Calculated properties

At the r2SCAN meta-GGA level, ZrTiSi4 (Pmmn, orthorhombic) ((010) biaxial strain, ε = +3%) shows a calculated band gap of 0.00 eV.
According to PBE+D3, half-Heusler MgAuSn (F-43m) has a calculated band gap of 0.00 eV.
At the DFT (PBE) level, trirutile Li2TiF6 ((001) biaxial strain, ε = -4.5%) shows a V/N of 10.4 A^3/atom. As measured, unstrained Li2TiF6 (P42/mnm) has a volume of 10.64 Å³/atom (diffraction).
According to PET-MAD-S 1.6 (machine-learned potential), Mg10TlIn (C2, monoclinic) ((001) biaxial strain, ε_∥ = -3.6%, ε_⊥ = 0) has a strain energy E_s of 18.01 meV atom⁻¹ and an avg. in-plane stress (+ = tension) of -3.779 GPa.
At the DFT-LDA level, FeB-type TiSi (Pnma, orthorhombic) (-3% strain along the [100] axis, no transverse cell relaxation) shows a calculated band gap of 0.00 eV. When unstrained TiSi (Pnma) is measured, the band gap is 0 eV (metallic, no gap).
According to r2SCAN meta-GGA, WMoN2 (Pmm2) (+1.5% uniaxial strain along [100]) has a cell length a of 2.903 Å, a unit cell dimension b of 2.858 Å, a lattice constant c of 4.955 Å, a calculated density of 12.43 g/cc, a mean nearest-neighbour distance of 2.173 Å and a smallest first-neighbour distance of molybdenum of 2.193 Å.
At the PET-OMAD-S (machine-learned potential) level, Ba3ZrTi2O9 (Cmmm, orthorhombic) (+0.8% uniaxial deformation along [100]) shows a V/N of 13.3 A^3/atom.
At the HSE06 hybrid DFT level, MgNiF4 (Cmmm, orthorhombic) shows a net magnetization of 0.33 μB per atom.
According to rev-vdW-DF2, SnGeS2 (Pmc21) has a calculated lowest direct band-gap energy E_dir of 1.248 eV.
According to DFT (PBE), WSiC2 (Pm, monoclinic) (+0.5% uniaxial deformation along [010]) has a density of electronic states g(E) within roughly 0.4 eV on either side of the Fermi level of 0.358 states/eV per atom, a strain energy E_s of 0.236 meV atom⁻¹ and a tension-positive uniaxial stress of 1.375 GPa.
At the MACE-MPA-0+D3(BJ) (machine-learned potential) level, ZrPtS4 (P2/m, monoclinic) (-1.2% uniaxial deformation along [010]) shows a V/N of 20.2 A^3/atom.
According to PBE0@PBE, InAlN2 (P3m1, trigonal) has a calculated lowest direct band-gap energy E_dir of 2.381 eV. Experimentally, Al0.5In0.5N (alloy, wurtzite, P63mc) has an optical gap of 2.56 eV (film, sputtered on sapphire, degenerate n-type 10^20-10^21 cm-3, Burstein-Moss shifted).
According to PET-OMat-S+D3(BJ) (machine-learned potential), Mo2Se3Te (P-6m2, hexagonal) (P3m1-ordered, unlike-pair fraction 15%) has a heat of formation of -0.56 eV per atom.
According to DFT (PBE), Ti3IrSi4 (Pm, monoclinic) has a density of electronic states g(E) within roughly 0.2 eV on either side of the Fermi level of 0.546 states/eV per atom.
According to SevenNet-0 (machine-learned potential), Fe2Co3Ni3 (Pmmm, orthorhombic) has a lowest zone-center optical phonon frequency (negative if imaginary) of 119.1 cm^-1.
At the DFT (PBEsol) level, CdFeCr4S8 (F-43m, cubic) (remark: not the ground state) shows a heat of formation of -0.61 eV per atom.
At the LDA (VWN) level, SrHfO3 (R3m, rhombohedral) (in the SrTiO3 lattice) shows a conduction-band effective mass of 0.44 mₑ.
At the GW (G0W0 from PBE) level, SrPbTi2O6 (P4mm, tetragonal) shows a calculated band gap of 3.29 eV. Experiment gives Pb0.5Sr0.5TiO3 (alloy) an optical gap of 3.55 eV (film).
At the SCC-DFTB (tight binding) level, 4H-Ag (shear strain of +6.75% between the [1-100] and [0001] directions) shows a density of electronic states g(E) within roughly 0.2 eV on either side of the Fermi level of 0.336 states/eV per atom, a mean Fermi velocity ⟨v_F⟩ of 10.91 10⁵ m/s, a strain energy E_s of 3.248 meV atom⁻¹ and a shearing stress of 0.806 GPa.
According to DFT (PBEsol), Li2PdIn (F-43m) has a calculated density of 6.216 g/cc, a mean nearest-neighbour distance of 2.732 Å, a cell length a of 6.310 Å and a mean bond length between the In site and its 8 nearest neighbours of 2.732 Å.
At the r2SCAN meta-GGA level, Si8C5Ge3 (Cm) shows a heat of formation of 0.19 eV per atom.
According to DFT (PBEsol), defect chalcopyrite CdGa2S4 (I-4) has a conduction-band effective mass of 0.21 mₑ. Experimentally, it has an electron mass of 0.19 m_e (single crystal, in the basal plane, 10 K, analysis of measured exciton spectra).
At the DFT (PBE) level, TiN (+1% uniaxial deformation along [001]) shows a density of electronic states g(E) within roughly 0.2 eV on either side of the Fermi level of 0.427 states/eV per atom, a mean Fermi velocity ⟨v_F⟩ of 6.975 10⁵ m/s, a strain energy E_s of 1.498 meV atom⁻¹ and a tension-positive uniaxial stress of 5.069 GPa.
According to DFT (PBEsol), HfTi3Se5O3 (Pmm2, orthorhombic) has a calculated band gap of 0.00 eV.